Calculated properties

SrLa2SnO6 (R3), -1% equibiaxial strain in (0001)
functional: DD-PBE0
calculated bandgap: 5.70 eV

ZrNi5Ag2 (I4/mmm)
functional: MACE-MPA-0 (machine-learned potential)
arithmetic mean of the Voigt and Reuss shear moduli: 59.93 GPa
Young's modulus E in the Hill approximation: 158.5 GPa
C11: 200.8 GPa
C12: 128.8 GPa
C13: 118.9 GPa
C33: 200.9 GPa

Bi3SbSeTe5 (Pm), -0.5% equibiaxial strain in (001)
functional: rev-vdW-DF2
remark: doubtful: the gap is so narrow that the bands may be crossed or inverted
calculated bandgap: 0.13 eV

Ga5P2AsSb2 (I-4m2)
functional: PBEsol+D3
cell volume per atom: 23.8 Å³ per atom

La4Al3Cd (C2/m)
functional: DFT (PBEsol)
elastic-constant Debye temperature TD: 257.3 K

C8H7SbSe2 (P21)
functional: r2SCAN+D3(BJ)
mean first-shell distance at the Se site: 1.775 angstrom

Pd3Si (Pm-3m)
functional: DFT (r2SCAN)
E_form: -0.39 eV/atom
measured: Pd3Si (Pnma): formation enthalpy -253 kJ/mol (298 K)

AgC4N3 (silver tricyanomethanide) (Ima2)
functional: r2SCAN+rVV10
remark: doubtful: it includes the strain energy of another functional's geometry
E_form: 0.45 eV/atom

Ga5AlN6 (Pmm2)
functional: PET-OMat-S (machine-learned potential)
arithmetic mean of the Voigt and Reuss shear moduli: 109.5 GPa
Young's modulus E in the Hill approximation: 270.5 GPa
Hill-averaged Poisson ratio: 0.235
empirically estimated Vickers hardness: 16.53 GPa
longitudinal acoustic velocity (polycrystalline average): 7.584 km s⁻¹
transverse wave speed cT in a polycrystalline solid: 4.462 km s⁻¹

GaBN2 (P-4m2), +2% uniaxial strain along [110], other dimensions held
functional: SCAN
remark: doubtful: the result may have an error that comes from the set-up or the analysis
directional harmonic mean hole mass ⟨1/mh*⟩⁻¹: 0.545 mₑ

BeMg3S4 (P-43m)
functional: DFT (PBEsol)
frequency of the lowest Γ-point optical mode (negative values denote imaginary frequencies): 115.7 1/cm
orientationally averaged electronic relative permittivity εr,∞: 4.460
n∞ (orientational average): 2.112
birefringence (ne − no): 0.000

Hf5VC6 (C2/m)
functional: DFT (r2SCAN)
ρ_calc: 11.84 g/cm³
avg. NN distance rNN: 2.247 angstrom
a: 5.586 angstrom
length of lattice vector b: 9.679 angstrom
lattice parameter c: 5.587 angstrom
lattice parameter β (conventional cell): 109.5 degrees

BaLaMn2S5 (P4/mmm), +0.75% equibiaxial strain in (001)
functional: DFT (r2SCAN)
electronic density of states near the Fermi level (within about 0.2 eV): 0.149 states/eV per atom
spin polarization near the Fermi level: 88.46 %
max. atomic spin moment ms: 3.957 μB

CoNiInSb (Pmma), -3% equibiaxial strain in (100)
functional: DFT (r2SCAN)
magnetic moment: 0.15 μB per atom

Zr4FeNiBi2 (Pm)
functional: DFT (PBEsol)
E_form: -0.36 eV/atom

ordered Ge0.9Si0.1 (I-4)
functional: PET-OMAD-S (machine-learned potential)
cell volume per atom: 22.5 Å³ per atom

perfluoronaphthalene (C10F8), +2.4% uniaxial deformation along [010]
functional: r2SCAN+D3(BJ)
strain energy Es: 0.164 meV per atom
longitudinal stress in uniaxial tension (+) or compression (−): 0.197 GPa

Li2BaNb2O7 (I4/mmm)
functional: r2SCANh
calculated bandgap: 2.83 eV

Mg3BN3 (magnesium boron nitride) (P4/mmm)
functional: OFR2
me*: 0.25 mₑ

CaSbAsO6 (P-31m)
functional: hybrid DFT (HSE06)
calculated minimum direct band gap: 4.845 eV

Ag2HgPbS2Te2 (C2)
functional: DFT (PBEsol)
electronic density of states near the Fermi level (within about 0.2 eV): 0.252 states/eV per atom

SrSnSb2O8 (C2/m)
functional: hybrid DFT (HSE06)
calculated minimum direct band gap: 3.415 eV

La2YBiTe2 (Imm2)
functional: r2SCAN+SOC
electronic density of states near the Fermi level (within about 0.2 eV): 0.547 states/eV per atom

Mg4TaAg5 (P4/mmm)
functional: DFT (PBEsol)
E_form: -0.09 eV/atom

LaSb (lanthanum antimonide) (P4/mmm)
functional: N12
cell volume per atom: 28.7 Å³ per atom
measured: LaSb (Fm-3m): volume 34.17 Å³/atom (diffraction)

K2Li4SbAs (Pmm2), +2.25% biaxial strain in the (001) plane, other dimensions held
functional: DFT (PBEsol)
onset energy of strong light absorption (abs. coeff. 10/μm): 2.054 eV
optical reflectivity at a wavelength of 589 nm: 33.06 %
n at 589 nm: 3.612
Im(ñ) at 589 nm: 0.560
n at 193 nm: 0.719
Im(ñ) at 193 nm: 1.398

Ta2Ni2AlIn (P-4m2)
functional: MS1
remark: doubtful: the gap is so narrow that the bands may be crossed or inverted
calculated bandgap: 0.11 eV

B4P2AsSb (P3m1)
functional: DFT (PBEsol)
cell volume per atom: 13.6 Å³ per atom

NiSbO4 (I41md)
functional: hybrid DFT (HSE06)
max. atomic spin moment ms: 1.195 μB

SrLaCuS3 (Cmcm), +1.6% uniaxial deformation along [010]
functional: hybrid DFT (HSE06)
calculated minimum direct band gap: 2.553 eV
measured: unstrained SrLaCuS3 (alloy, Pnma): band gap 1.86 eV (diffuse reflectance)

V2CSn (Ama2)
functional: DFT (r2SCAN)
electronic density of states near the Fermi level (within about 0.2 eV): 0.707 states/eV per atom

Pb3MgS4 (P4/mmm)
functional: MS-B86bl
E_form: -0.61 eV/atom